Q: What does EAM (force field) give for D022 TaPt₃ (I4/mmm)?
A: The volume is 16 Å³ per atom.
As measured, TaPt3 (Pmmn) has a volume of 15.39 Å³/atom (diffraction).

Task: estimate the BLYP result for ZrRhSb (F-43m).
Answer: volume 22 Å³ per atom

Task: estimate the DFT (r2SCAN) result for Ca4SiGe (R-3m).
Answer: volume 31 Å³ per atom

Task: estimate the DFT-PBEsol result for tetragonal Ca₄O₃S (I4̄2m) (at 12 gigapascals).
Answer: volume 15 Å³ per atom

Task: estimate the DFT-PBEsol result for rhombohedral Ba-Pd-Zn compound BaPdZn₂ (R3̄m) (biaxial ε∥ = +1.2%, (0001) plane).
Answer: volume 24 Å³ per atom

Q: What does hybrid DFT (HSE06) give for tetragonal K₂CaCdSb₂ (potassium calcium cadmium antimonide) (P4̄m2)?
A: The volume is 35 Å³ per atom.

Q: What does DFT (r2SCAN) give for monoclinic CuAs₃O₈ (C2/m) (remark: doubtful: two programs disagree under PBEsol)?
A: The volume is 13 Å³ per atom.

Q: What does WC give for Nowotny–Juza lithium zinc arsenide (+1% uniaxial deformation along [110])?
A: The volume is 17 Å³ per atom.

Q: What does DFT (r2SCAN) give for hexagonal ScRuSi (scandium ruthenium silicide) (P6̄2m)?
A: The volume is 15 Å³ per atom.

Q: What does DFT (LDA) give for CdMg3ZnS2Te3 (Cm) (-2.4% biaxial strain in the (001) plane)?
A: The volume is 27 Å³ per atom.

Q: What does hybrid DFT (HSE06) give for orthorhombic MoNb₂TaC₄ (molybdenum niobium tantalum carbide) (Pmm2)?
A: The volume is 11 Å³ per atom.

Task: estimate the hybrid DFT (HSE06) result for KLuSe2 (P-3m1).
Answer: volume 29 Å³ per atom

Q: What does optB88-vdW give for monoclinic LiHSe (lithium hydroselenide) (Cc)?
A: The volume is 18 Å³ per atom.

Task: estimate the DFT-PBEsol result for tetragonal Ca-Ag-Mg compound Ca₃AgMg₂ (P4/mmm).
Answer: volume 28 Å³ per atom

Task: estimate the MS-PBEl result for 3R-copper aluminum dioxide (-1% uniaxial deformation along [0001]).
Answer: volume 10 Å³ per atom
When unstrained CuAlO2 (R-3m) is measured, the volume is 10.04 Å³/atom (diffraction).

Task: estimate the hybrid DFT (HSE06) result for KCd2InSe4 (I-42m) (+1% biaxial strain in the (001) plane) (remark: doubtful: it relaxed to a cell whose proportions differ from the given one's by over 8%).
Answer: volume 32 Å³ per atom

Task: estimate the GFN1-xTB (tight binding) result for trigonal In₂GaP₃ (indium gallium phosphide) (P3m1).
Answer: volume 25 Å³ per atom

Task: estimate the SCAN result for Ca2Rh (I4/mmm).
Answer: volume 27 Å³ per atom

Task: estimate the DFT (r2SCAN) result for rhombohedral Mg₂Be₃S₂Se₃ (R3m).
Answer: volume 19 Å³ per atom

Q: What does PET-MAD-S 1.6 (machine-learned potential) give for orthorhombic Al₂NP (Pmn2₁) (biaxial ε∥ = -2%, (001) plane)?
A: The volume is 14 Å³ per atom.

Q: What does DFT (r2SCAN) give for cubic ordered Sc₃Si₀.₅Ge₀.₅C (Fm3̄m)?
A: The volume is 17 Å³ per atom.

Q: What does DFT (r2SCAN) give for trigonal Cd₂ZnS₃ (cadmium zinc sulfide) (P3m1)?
A: The volume is 23 Å³ per atom.

Task: estimate the CHGNet 0.3.0 (machine-learned potential) result for famatinite In₀.₂₅Ga₀.₇₅As (at 1.5 gigapascals).
Answer: volume 24 Å³ per atom

Q: What does SevenNet-0 (machine-learned potential) give for hexagonal ordered Rb₀.₅Li₀.₅O (P6₃/mmc)?
A: The volume is 14 Å³ per atom.

Q: What does DFT (r2SCAN) give for rhombohedral SrPdBr₆ (strontium palladium bromide) (R3̄m)?
A: The volume is 34 Å³ per atom.

Task: estimate the DFT (r2SCAN) result for tetragonal Ta-Cu-Ru-Rh compound Ta₈CuRuRh₂ (I4/mmm).
Answer: volume 17 Å³ per atom

Q: What does DFT-PBEsol give for B2 PdCu (Pm3̄m) (at 16 gigapascals)?
A: The volume is 12 Å³ per atom.
Measurements on PdCu (Pm-3m) at ambient pressure find a volume of 13.34 Å³/atom (diffraction).

Q: What does DFT (r2SCAN) give for tetragonal V-Cr-Fe compound V₄CrFe (P4/mmm) (biaxial ε∥ = +2%, (001) plane)?
A: The volume is 13 Å³ per atom.

Task: estimate the SevenNet-l3i5 (machine-learned potential) result for tetragonal LaPtGe₂Sn (I4mm).
Answer: volume 23 Å³ per atom

Task: estimate the DFT-PBEsol result for monoclinic Ag₃Mg₂BiO₆ (silver magnesium bismuth oxide) (C2/m).
Answer: volume 13 Å³ per atom

Q: What does non-SCC DFTB (tight binding) give for alpha-quartz silicon(IV) oxide (P3₂21)?
A: The volume is 12 Å³ per atom.
Measurements on it find a volume of 12.56 Å³/atom (diffraction).

Task: estimate the DFT-PBEsol result for rhombohedral ordered Mg₀.₂₅Cd₀.₇₅Se (R3m).
Answer: volume 28 Å³ per atom